Calculated properties

crystal, space group, case, functional, remark, result, experiment
RbZn2BO3Br2, No. 155, -, SevenNet-0 (machine-learned potential), -, elastic constant C44 5.73 GPa; Poisson's ratio (Hill average) 0.323; longitudinal speed of sound in a polycrystal 3.573 km/s; transverse speed of sound in a polycrystal 1.826 km/s; elastic Debye temperature 209.4 K, -
SiGe, No. 146, -, optB88-vdW, doubtful, elastic constant C44 53.13 GPa; Poisson's ratio (Hill average) 0.174; Vickers hardness (empirical estimate) 8.070 GPa; longitudinal speed of sound in a polycrystal 5.720 km/s; transverse speed of sound in a polycrystal 3.593 km/s; elastic Debye temperature 432.4 K, -
InGaAlAs3, No. 156, -, optB88-vdW, -, elastic constant C44 29.08 GPa; Poisson's ratio (Hill average) 0.258; Vickers hardness (empirical estimate) 4.925 GPa; longitudinal speed of sound in a polycrystal 4.624 km/s; transverse speed of sound in a polycrystal 2.640 km/s; elastic Debye temperature 295.6 K, -
CaAu2Cd, Fm-3m, -, DFT (PBEsol), -, elastic constant C44 30.68 GPa; Poisson's ratio (Hill average) 0.386; longitudinal speed of sound in a polycrystal 3.054 km/s; transverse speed of sound in a polycrystal 1.314 km/s; elastic Debye temperature 161.9 K, -
AuScSe2, No. 156, -, SevenNet-0 (machine-learned potential), doubtful: it relaxed to a cell whose proportions differ from the given one's by over 8%, elastic constant C44 1.71 GPa; Poisson's ratio (Hill average) 0.361, -
B2 PdAl, No. 221, -, DFT (PBE), doubtful: the cell isn't fully relaxed, elastic constant C44 78.67 GPa; Poisson's ratio (Hill average) 0.355; longitudinal speed of sound in a polycrystal 5.393 km/s; transverse speed of sound in a polycrystal 2.559 km/s; elastic Debye temperature 350.6 K, -
Al2InGaS6, R3, -, SevenNet-0+D3(BJ) (machine-learned potential), -, elastic constant C44 29.41 GPa; Poisson's ratio (Hill average) 0.331; longitudinal speed of sound in a polycrystal 5.845 km/s; transverse speed of sound in a polycrystal 2.938 km/s; elastic Debye temperature 372.4 K, -
AlInN2, No. 129, -, PET-OMAD-S (machine-learned potential), -, elastic constant C44 138.2 GPa; Poisson's ratio (Hill average) 0.233; longitudinal speed of sound in a polycrystal 7.375 km/s; transverse speed of sound in a polycrystal 4.351 km/s; elastic Debye temperature 652.7 K, -
BaCd2CTe, P3m1, -, PET-MAD-S 1.6 (machine-learned potential), -, elastic constant C44 30.85 GPa; Poisson's ratio (Hill average) 0.279; longitudinal speed of sound in a polycrystal 3.647 km/s; transverse speed of sound in a polycrystal 2.018 km/s; elastic Debye temperature 226.1 K, -
Fe, Fm-3m, -, DFT (PBE), doubtful, elastic constant C44 243.8 GPa; Poisson's ratio (Hill average) 0.246; longitudinal speed of sound in a polycrystal 7.583 km/s; transverse speed of sound in a polycrystal 4.401 km/s; elastic Debye temperature 667.3 K, "Fe (Im-3m): Poisson's ratio = 0.3 (298 K), longitudinal speed of sound = 5920 m/s (acoustic wave velocities), transverse speed of sound = 3.24 km/s (298 K, Armco iron); Fe (α, bcc, Im-3m): Debye temperature = 467 K"
ScGaN2, No. 156, in the InGaN2 lattice, MACE-MPA-0 (machine-learned potential), -, elastic constant C44 32.45 GPa; Poisson's ratio (Hill average) 0.280; longitudinal speed of sound in a polycrystal 5.864 km/s; transverse speed of sound in a polycrystal 3.241 km/s; elastic Debye temperature 447.9 K, -
Al2NbRu3, No. 123, -, MACE-MPA-0 (machine-learned potential), -, elastic constant C44 104.0 GPa; Poisson's ratio (Hill average) 0.270; longitudinal speed of sound in a polycrystal 6.588 km/s; transverse speed of sound in a polycrystal 3.697 km/s; elastic Debye temperature 501.9 K, -
B2 MgAu, Pm-3m, -, DFT (PBE), -, elastic constant C44 53.47 GPa; Poisson's ratio (Hill average) 0.312; longitudinal speed of sound in a polycrystal 3.589 km/s; transverse speed of sound in a polycrystal 1.874 km/s; elastic Debye temperature 237.0 K, -
nickel(II) oxide, No. 166, -, PET-OMat-S (machine-learned potential), -, elastic constant C44 100.5 GPa; Poisson's ratio (Hill average) 0.284; longitudinal speed of sound in a polycrystal 6.726 km/s; transverse speed of sound in a polycrystal 3.696 km/s; elastic Debye temperature 580.6 K, "Poisson's ratio = 0.28 (single crystal, 298 K, Voigt-Reuss-Hill average of measured pseudocubic elastic constants), longitudinal speed of sound = 6.58 km/s (trigonal, single crystal, 296 K, Hill average from single-crystal constants, ultrasonic pulse), transverse speed of sound = 3.614 km/s (trigonal, single crystal, 300 K, Hill average from single-crystal constants, ultrasonic pulse), Debye temperature = 579.2 K (trigonal, single crystal, 296 K, from elastic constants, ultrasonic pulse)"
ScGa2AlN4, No. 156, -, PET-OMAD-S (machine-learned potential), -, elastic constant C44 53.95 GPa, -
CoPd2Ni, No. 156, -, EAM (force field), -, elastic constant C44 43.48 GPa; Poisson's ratio (Hill average) 0.357; longitudinal speed of sound in a polycrystal 4.766 km/s; transverse speed of sound in a polycrystal 2.247 km/s; elastic Debye temperature 318.9 K, -
Mo2Al3, No. 139, -, PET-MAD-S 1.6 (machine-learned potential), -, elastic constant C44 81.67 GPa; Poisson's ratio (Hill average) 0.295, -
Al2AsSb, No. 115, -, PET-OMat-S (machine-learned potential), -, elastic constant C44 41.72 GPa, -
Pd3Ir3GeSi2, P-6, -, MACE-MPA-0 (machine-learned potential), -, elastic constant C44 86.50 GPa, -
W2Si3C5, No. 160, -, PET-OMAD-S (machine-learned potential), -, elastic constant C44 66.53 GPa, -
Li3In, No. 225, -, PW91, -, elastic constant C44 27.17 GPa; Poisson's ratio (Hill average) 0.258; longitudinal speed of sound in a polycrystal 3.827 km/s; transverse speed of sound in a polycrystal 2.185 km/s; elastic Debye temperature 274.0 K, -
bcc vanadium, -, -, r2SCAN meta-GGA, -, elastic constant C44 17.65 GPa; Poisson's ratio (Hill average) 0.427; longitudinal speed of sound in a polycrystal 6.123 km/s; transverse speed of sound in a polycrystal 2.189 km/s; elastic Debye temperature 312.6 K, "C44 = 42.6 GPa (bcc, 298 K), Poisson's ratio = 0.365 (isotropic), longitudinal speed of sound = 6023 m/s (293 K), transverse speed of sound = 2.78 km/s (polycrystal, 295 K, ultrasonic interferometry), Debye temperature = 399 K (0 K, from elastic constants)"
Ga3P2Sb, No. 156, -, MACE-MPA-0 (machine-learned potential), -, elastic constant C44 31.03 GPa; Poisson's ratio (Hill average) 0.287; Vickers hardness (empirical estimate) 4.848 GPa; longitudinal speed of sound in a polycrystal 4.834 km/s; transverse speed of sound in a polycrystal 2.641 km/s; elastic Debye temperature 305.6 K, -
LiIrIn2, No. 225, -, DFT (PBEsol), -, "elastic constant C44 77.73 GPa; Drude plasma energy (mean over directions) 6.944 eV; resistivity times mean free path, ρλ (mean over directions) 9.639 10⁻¹⁶ Ω m²; Poisson's ratio (Hill average) 0.337; longitudinal speed of sound in a polycrystal 4.089 km/s; transverse speed of sound in a polycrystal 2.027 km/s", -
RuNiSi4, No. 166, -, PET-OMat-S (machine-learned potential), -, elastic constant C44 36.75 GPa; Poisson's ratio (Hill average) 0.401; longitudinal speed of sound in a polycrystal 6.061 km/s; transverse speed of sound in a polycrystal 2.467 km/s; elastic Debye temperature 342.2 K, -
La2NiAlO6, No. 123, -, CHGNet 0.3.0 (machine-learned potential), -, elastic constant C44 68.14 GPa; Poisson's ratio (Hill average) 0.298; longitudinal speed of sound in a polycrystal 6.061 km/s; transverse speed of sound in a polycrystal 3.253 km/s; elastic Debye temperature 481.3 K, -
ZrSi5N8, R-3m, -, MACE-MPA-0 (machine-learned potential), -, elastic constant C44 171.8 GPa, -
KWN2F, No. 123, -, PET-MAD-S 1.6 (machine-learned potential), -, elastic constant C44 75.86 GPa; Poisson's ratio (Hill average) 0.215; longitudinal speed of sound in a polycrystal 6.688 km/s; transverse speed of sound in a polycrystal 4.028 km/s; elastic Debye temperature 561.5 K, -
LiPtCd2, Fm-3m, -, DFT (PBEsol), -, elastic constant C44 63.67 GPa; Poisson's ratio (Hill average) 0.374, -
MgCdSe2, No. 166, -, PET-MAD-S 1.6 (machine-learned potential), -, elastic constant C44 33.81 GPa, -
Bi5SbSe6, No. 156, -, SevenNet-0+D3(BJ) (machine-learned potential), -, elastic constant C44 17.77 GPa; Poisson's ratio (Hill average) 0.364, -
Bi2RuFeO6, No. 146, -, PET-OMat-S (machine-learned potential), -, elastic constant C44 36.35 GPa, -